YScIn2N4 [P4mm], -3% uniaxial strain parallel to [001] by HSE06 -> calculated smallest direct gap 1.764 eV
LiBaBi [P63/mmc], at the lattice parameters of LiBaSb by SOGGA11-X -> calculated smallest direct gap 2.405 eV
ordered In0.2Ga0.4Al0.4As [I-4m2] by TASK -> calculated smallest direct gap 1.702 eV
CdZn2HgSeTe3 [Cm] by sX-LDA -> calculated smallest direct gap 0.920 eV
Cd4S3Se [Pmm2] by HSE06 -> calculated smallest direct gap 1.851 eV
SrBi2HfO6 [R3], external pressure of 9 GPa by TASK -> calculated smallest direct gap 4.441 eV
Hg4Zn2S3Se3 [P3m1], -1.5% biaxial strain in the (0001) plane by HSE06 -> calculated smallest direct gap 0.394 eV, energy relative to the unstrained structure 3.593 meV per atom, average in-plane stress (tensile positive) -1.513 GPa
La2ZnNiO6 [R-3], on the lattice of La2ZnPtO6 by DD-r2SCANH -> calculated smallest direct gap 2.559 eV
TlGaF4 [P4/mmm] by HSE06 (remark: doubtful: two programs disagree under PBEsol) -> calculated smallest direct gap 5.775 eV
BaGa2PbO6 [R-3] by HISS -> calculated smallest direct gap 4.918 eV, harmonic mean of the directional hole effective masses 2.036 m0, VRH shear modulus G 47.34 GPa, E_VRH 124.4 GPa, stiffness matrix element C11 244.9 GPa, stiffness matrix element C12 101.4 GPa
Mg5ZnO6 [R32] by r2SCAN -> calculated smallest direct gap 3.439 eV
AlPS3Se [P1] by HSE06 -> calculated smallest direct gap 3.235 eV
B2Al4P5As [P3m1] by r2SCAN -> calculated smallest direct gap 0.969 eV
ordered Mg0.5Cd0.5O [R-3m] by PBE0 -> calculated smallest direct gap 4.079 eV
MgCN2 (magnesium carbodiimide) [R-3m], uniaxial [0001] strain of +1%, laterally clamped by LDA -> calculated smallest direct gap 4.524 eV
InAl2P3 [I-4m2], at 2 GPa by HSE06 -> calculated smallest direct gap 2.511 eV
KBiS2 (potassium bismuth disulfide) [R3m] by mBJ -> calculated smallest direct gap 2.521 eV; vs observed: KBiS2 (alloy, Fm-3m): band gap = 1.23 eV (diffuse reflectance)
TlInRuH6 [P312] by mTASK -> calculated smallest direct gap 2.768 eV
GaAl2N3 [Imm2], at 20 GPa by HSE06 -> calculated smallest direct gap 4.669 eV; vs observed: GaAl2N3 (alloy, P63mc): band gap = 4.87 eV (film, optical transmittance and reflectance)
ScTiNO2 [I212121], at the lattice parameters of YTiNO2 by TASK -> calculated smallest direct gap 2.401 eV
RbInO2 [R-3m] by CAM-B3LYP -> calculated smallest direct gap 6.792 eV
HfZrPtS6 [Cm] by DD-RSH-CAM -> calculated smallest direct gap 2.001 eV
PbCd4Se5 [Imm2], sheared by +1.8% between the [100] and [010] axes by HSE06 -> calculated smallest direct gap 2.160 eV, energy relative to the unstrained structure 0.227 meV per atom, shear stress 0.130 GPa
CaAg2SeTe [P3m1], at the lattice parameters of SrAg2SeTe by HSE06 -> calculated smallest direct gap 1.129 eV
ordered Hf0.25Zr0.25Ti0.5S2 [P3m1], uniaxial [11-20] strain of -3%, laterally clamped by HISS -> calculated smallest direct gap 1.518 eV
ordered MgS0.2Se0.8 [Immm] by GW (G₀W₀@r2SCAN) -> calculated smallest direct gap 3.146 eV
K3LuV2O8 [P-3m1] by HSE06 -> calculated smallest direct gap 5.113 eV
MgZrN2 [R-3m], -2% biaxial strain in the (0001) plane by AM05 -> calculated smallest direct gap 1.778 eV
cubic antiperovskite Mg3NP by DSH -> calculated smallest direct gap 2.671 eV
Ba2CaPbTe4 [P2/m] by PBEsol -> calculated smallest direct gap 1.668 eV
NaZn2GaO4 [I-42m], under biaxial strain of +2% in the (110) plane, other dimensions fixed by HSE06 -> calculated smallest direct gap 3.228 eV
ordered In0.2Ga0.4Al0.4P [Imm2] by PBEsol -> calculated smallest direct gap 1.322 eV